First-principles data

GW (G0W0@PBE) predicts that LiCuS (space group P6₃/mmc) has a theoretical smallest direct gap of 1.299 eV.
r2SCAN meta-GGA predicts that w-BN has a lowest optical phonon at the zone centre (negative if imaginary) of 487.3 cm⁻¹ and a mean electronic relative permittivity of 4.465. When BN (F-43m) is measured, the electronic permittivity is 4.5.
rev-vdW-DF2 predicts that W₄PCl (space group P4mm) has a density of states within about 0.2 eV of the Fermi level of 0.686 states/eV per atom.
MACE-MPA-0+D3(BJ) (machine-learned potential) gives CdO (space group P4₂/mnm) a bulk modulus of 84 GPa. Experimentally, CdO (Fm-3m) has a bulk modulus of 140 GPa.
vdW-DF2 gives Zr₃W₃C₅ (space group Cm) a density of states within about 0.4 eV of the Fermi level of 0.376 states/eV per atom.
r2SCAN meta-GGA predicts that NiCr₃O₇ (space group R3̄) has a net moment of 0.7 μB/atom.
GGA-PBE gives LaPdGa₆ (space group P4/mmm) ((110)-plane biaxial strain: -3.6%) a volume of 19 Å³/atom.
GGA-PBE gives t-HfO₂ ((110)-plane biaxial strain: -3%) a volume of 11 Å³/atom. As measured, unstrained HfO2 (P21/c) has a volume of 11.53 Å³/atom (diffraction).